DFT results

Cu10MnPd(PO4)4 [P1] by HSE06 → calculated smallest valence-to-conduction band separation at the same k-point 1.39 eV
TcTi3AlCo8Si16O51 [P1] by r2SCAN+U+rVV10 → volume per atom 14.8 Å³ per atom
TiCuSi [Pnma], no spin by r²SCAN → formation enthalpy -0.57 eV per atom
rock-salt ZrN [Fm-3m] by r²SCAN → bulk elastic modulus 264 GPa [measured: bulk modulus = 248 GPa]
InS [Pnnm] by HSE06 → hole Fermi surface complexity factor (HSE06) 2.5, HSE06 hole effective mass along the lightest direction 0.43 m₀, largest eigenvalue of the HSE06 hole effective mass tensor 1.49 m₀, smallest HSE06 direct gap between the top two valence bands near the band edge 0.40 eV, assured HSE06 complexity factor for holes 2.4, assured valence-band density of states effective mass at the HSE06 level 1.36 m₀
PbMnTeO6 [P312] by r2SCAN+U → calculated smallest valence-to-conduction band separation at the same k-point 2.13 eV
Ba3Ni2PtO9 [Pnma] by r2SCAN+U → formation enthalpy -1.85 eV per atom
Al2Ni3Ge(110) surface [P4/mmm], non-spin-polarized by r²SCAN → specific surface energy 1.22 J/m2
Sb2TeSe2 [R-3m] by HSE06 → calculated VBM–CBM gap 0.73 eV
SrLaAlGeO6 [R3] by an optimally tuned hybrid with spin-orbit coupling → calculated VBM–CBM gap 6.12 eV
LaNiGe [P4/nmm] by r²SCAN → shear modulus of elasticity 22 GPa, elastic modulus 60 GPa
C16 NiZr2(312) surface [I4/mcm], non-spin-polarized by r²SCAN → specific surface energy 1.91 J/m2
CoIrGe2 [Pmn21] by r²SCAN → volume per atom 14.4 Å³ per atom
VTaLa2O6 [P21/c] by r²SCAN → magnetization M 0.20 Bohr magnetons per atom
chalcopyrite InLiTe2 [I-42d] by r²SCAN → bulk elastic modulus 26 GPa
Zn4Be7Cu(0001) surface [R-3m] by r²SCAN → energy of chlorine adsorption with the regularized-restored SCAN (r²SCAN) functional -1.83 eV, E_ads of OH (r2SCAN) -2.13 eV, r2SCAN adsorption energy of Cl relative to that of OH 0.29 eV
TiWB2 [Amm2] by r²SCAN → shear modulus of elasticity 240 GPa, elastic modulus 565 GPa
Au2La8CsGe2As5Te2 [P-3m1] by r2SCAN+rVV10 → volume per atom 30.7 Å³ per atom
Bi4Ge2Te5 [R-3m] by r2SCAN+D4 → ⟨γ⟩_Wulff 0.29 J/m2, fractional area of the dominant set of symmetry-equivalent faces on the Wulff polyhedron 51 %, Wulff shape flatness 2.47, elongation of the equilibrium morphology 1, sphericity of the Wulff shape 0.80, 5 nm particle formation energy -0.030 eV per atom
Mo2Mg3O9 [Pnma] by r²SCAN → magnetization M 0.00 Bohr magnetons per atom
SnRh(30-31) surface [P6/mmm] by r²SCAN → specific surface energy 1.36 J/m2
Ni2NaSi2(105) surface [I4/mmm], non-spin-polarized by r²SCAN → workfunction 3.56 eV
Cs2SbOF5 [Cm] by derived from HSE06, and from the study of self-trapping (r2SCAN+rVV10, with the carrier's self-interaction removed), with any spin-orbit correction → calculated energy gap, corrected for any spin-orbit coupling, minus the depth of the self-trapped hole (STH) state measured from the VBM 2.53 eV
Cd3Pt5 [Cmmm], interstitial B by r²SCAN → single-atom boron binding energy in the host 1.28 eV, excess volume of the cell with one added B atom over the pristine cell 10.2 Å³, M_tot(host cell + one B atom) − M_tot(host cell) 0.00 Bohr magnetons
Co6Cu3LiO12 [P-31m] by r²SCAN → energy above the convex hull of competing phases 62 meV per atom, DOS at E_F 0.41 per eV per atom
ordered Sc2Se0.5S2.5 [C2/m] by r²SCAN → formation enthalpy -2.07 eV per atom
MnBa2O3(210) surface [Pnma] by r²SCAN (remark: on (210), next to Mn) → ΔE‡_diss from H2(g) (r²SCAN) 0.56 eV, energy barrier for H2 dissociation from the molecularly adsorbed state (r²SCAN) 0.68 eV, r²SCAN transition state energy for dissociative chemisorption of H2 0.56 eV
Ir2SbAsS2 [R3] by r2SCAN+rVV10 → D_calc 10.27 g/cm³, energy above the convex hull of competing phases 31 meV per atom, cohesive energy (E_coh) 5.13 eV per atom
In2Mo6Ta2Zr4Mg4C9(001) surface [C2/m] by the study of adsorption in HSE06+D4 (starting from r2SCAN's structures) → HSE06+D4 adsorption energy of carbon 4.19 eV, HSE06+D4 adsorption energy of oxygen -0.68 eV, HSE06+D4 adsorption energy difference (C minus O) 4.86 eV
RhNi3As4Se4(010) surface [P1] by r²SCAN → specific surface energy 0.59 J/m2
Dy2O3 [Ia-3] by LDA → ⟨γ⟩_Wulff 1.19 J/m2, Wulff shape flatness 1, elongation of the equilibrium morphology 1, sphericity of the Wulff shape 0.85, 5 nm particle formation energy -3.782 eV per atom
Mn4H17P9O23 [P1] by r2SCAN+U+rVV10 → volume per atom 11.8 Å³ per atom